DFT results

| crystal | symmetry | system | experiment | functional | result |
|---|---|---|---|---|---|
| RbLiSi2O5 | P2_1/c | - | - | r2SCAN meta-GGA | theoretical density 3.09 g/cm³; energy above the lowest-energy combination of other phases 13 meV/atom; cohesive energy E_c 5.67 eV/atom |
| KLuHgF6 | P-6 | - | - | HSE06 hybrid DFT | theoretical band gap 5.25 eV |
| UO3 | C222_1 | NSP calculation | UO3 (P21): band gap = 2.17 eV (experimental value quoted from Idriss) | r2SCAN meta-GGA | theoretical min. direct gap 1.94 eV |
| Ir3Be4B | Cmmm | - | - | GGA-PBE | net magnetic moment μ 0.00 Bohr magnetons per atom |
| Rb2Cu2TiS4 | P4_2/mcm | - | volume = 22.95 Å³/atom (153 K, diffraction) | GGA-PBE | V/N 23.8 Å³/atom |
| PON | Pmn2_1 | - | - | r2SCAN meta-GGA | theoretical density 3.52 g/cm³; energy above the lowest-energy combination of other phases 244 meV/atom; cohesive energy E_c 4.71 eV/atom |
| Sn5Sb2Se8 | P-3m1 | - | - | r2SCAN+rVV10 | ΔE_f -0.38 eV/atom |
| Cs3AuC4 | I-4m2 | - | - | HSE06 hybrid DFT | ΔE_f 0.25 eV/atom |
| Cs2KMnF6 | I4/mmm | - | - | r2SCAN+U+rVV10 | theoretical min. direct gap 1.75 eV |
| LaZrSbO6 | P312 | - | - | GGA-PBE | theoretical min. direct gap 3.22 eV |
| KTiCl3 | P63/mmc | - | - | rev-vdW-DF2 | V/N 23.8 Å³/atom |
| EuPb3 | Pm-3m | - | - | r2SCAN meta-GGA | largest local moment 6.91 μB; μ_0M 0.00 T; absolute spin polarisation at the Fermi level 0.0 %; energy change from FM to the most stable non-FM ordering -21 meV per magnetic atom |
| Sr4Fe3ZrO12 | R-3 | - | - | r2SCAN+U | largest local moment 3.36 μB; μ_0M 0.58 T; energy change from FM to the most stable non-FM ordering 23 meV per magnetic atom |
| KBeH3 | Pnma | - | - | r2SCAN meta-GGA | ΔE_f -0.31 eV/atom |
| Eu2HfZrO6 | I4/m | - | - | GGA-PBE | ΔE_f -3.26 eV/atom |
| Sc2TiZnN | P4/mmm | - | - | r2SCAN meta-GGA | theoretical density 4.60 g/cm³; energy above the lowest-energy combination of other phases 33 meV/atom; cohesive energy E_c 4.83 eV/atom; DOS at the Fermi level 0.43 per eV per atom |